LaTiNO2 in Pmma
functional: PBEsol
E_form: -2.8 eV per atom

LaMn2SiGeC in P4mm, tetragonal
functional: r2SCAN
E_form: -0.4 eV per atom

rock-salt SnS
functional: LDA
E_form: -0.5 eV per atom
experimental value: SnS (Pnma): formation enthalpy -110 kJ/mol, or -0.57 eV/atom (298 K, thermochemical tables)

BaPbTa2O6 in P4/mmm, tetragonal
functional: r²SCAN+rVV10
remark: doubtful: it includes the strain energy of another functional's geometry
E_form: -2.8 eV per atom

LaMn7O12 in Im-3
functional: r2SCAN
remark: doubtful: it includes the strain energy of another functional's geometry
E_form: -2.4 eV per atom

TiTa2VS8 in P2/m
functional: HSE06+D3(BJ)
remark: doubtful: it includes the strain energy of another functional's geometry
E_form: -1.3 eV per atom

In6BP2Sb5 in R3m, rhombohedral
functional: PET-MAD-S 1.6 (machine-learned potential)
E_form: 0.0 eV per atom

Cu6Pb in R-3m, rhombohedral
functional: LDA
remark: doubtful: it includes the strain energy of another functional's geometry
E_form: 0.2 eV per atom

Mo2Co5Ni in Amm2
functional: r2SCAN
remark: doubtful: it includes the strain energy of another functional's geometry
E_form: 0.1 eV per atom

Ba2SbGeAs in P21/m, monoclinic
functional: LDA
remark: doubtful: it includes the strain energy of another functional's geometry
E_form: -0.8 eV per atom

fluorite ZrO2
functional: RPA@r²SCAN
E_form: -3.7 eV per atom
experimental value: ZrO2 (monoclinic, P21/c): formation enthalpy -261.5 kcal/mol (298 K)

V3SnO8 in P2
functional: r2SCAN
E_form: -2.4 eV per atom

SrHOCl in P63mc, hexagonal
functional: HSE06
E_form: -2.2 eV per atom

FeCo3Pd in Imm2, orthorhombic
functional: MACE-MPA-0 (machine-learned potential)
E_form: 0.1 eV per atom

GaAl4N2P3 in I-4m2
functional: TM
E_form: -0.6 eV per atom

Cu2CaSiS3Se in Cm, monoclinic
functional: r2SCAN
E_form: -1.0 eV per atom

Zn3SbI3 in Pm, monoclinic
functional: PET-OMat-S (machine-learned potential)
E_form: -0.5 eV per atom

Y4AgAuZn2 in Pmm2, orthorhombic
functional: SOGGA
E_form: -0.5 eV per atom

MgTiCuGa in Pmmm
functional: RPA@r²SCAN
remark: doubtful: it includes the strain energy of another functional's geometry
E_form: -0.2 eV per atom

Sr3Mg2P4 in C2/m
functional: LAK
remark: doubtful: it includes the strain energy of another functional's geometry
E_form: -1.1 eV per atom

In2Ga2N3As in R3m, rhombohedral
functional: PET-OMAD-S (machine-learned potential)
E_form: -0.1 eV per atom

Sm2Ni2In in Cmmm
functional: MACE-MPA-0 (machine-learned potential)
E_form: -0.5 eV per atom

CuNiSn8 in C222, orthorhombic
functional: PBEsol
E_form: -0.1 eV per atom

PtSeO4 in Cmcm, orthorhombic
functional: r2SCAN
E_form: -0.6 eV per atom